Calculated properties

formula & symmetry & system & method & remark & work function [eV] & measured \\
\hline
tungsten aluminum nitride (W2AlN) & P63/mmc & (10-10) slab, d_slab = 12.3 Å & r²SCAN & - & 4.49 & - \\
Ta2W2CN3 & P3m1 & (11-20) surface, 7.3 Å film & PBEsol & - & 4.65 & - \\
orthorhombic WTe2 & - & sheet, 1 ML & LDA & - & 4.63 & WTe2 (Pmn21): work function = 4.9 eV ((001) face, laser ARPES) \\
Cu2GaBi & P-6m2 & (11-20) surface, 6.1 Å film & PBEsol & - & 4.51 & - \\
palladium antimonide (PdSb2) & Pa-3 & (001) slab, d_slab = 9.7 Å & AM05 & doubtful: the cells may differ in a second way, such as a distortion that only some of them made, so their differences needn't come from the stated change & 4.20 & - \\
2H-TaS2 & - & sheet, 2 monolayers & vdW-DF-cx & - & 6.01 & TaS2 (P63/mmc): work function = 5.6 eV \\
NiCuAl2 & P4/mmm & (110) surface, 6.2 Å film & PBE & - & 4.63 & - \\
intermetallic PtCu4(10-11) & R-3m & d_slab = 4.5 Å & r²SCAN & - & 4.71 & - \\
pyrite-type RhSe2(001) & - & d_slab = 6.1 Å & PBE & - & 4.80 & - \\
SnGeSb2Te5(010) & Cm & d_slab = 9.3 Å & PBE & - & 4.67 & - \\
VBGe2(11-20) & P3m1 & d_slab = 7.2 Å & PBEsol & - & 4.67 & - \\
α-ZrSi(001) & - & d_slab = 5.3 Å & BLYP & - & 3.26 & - \\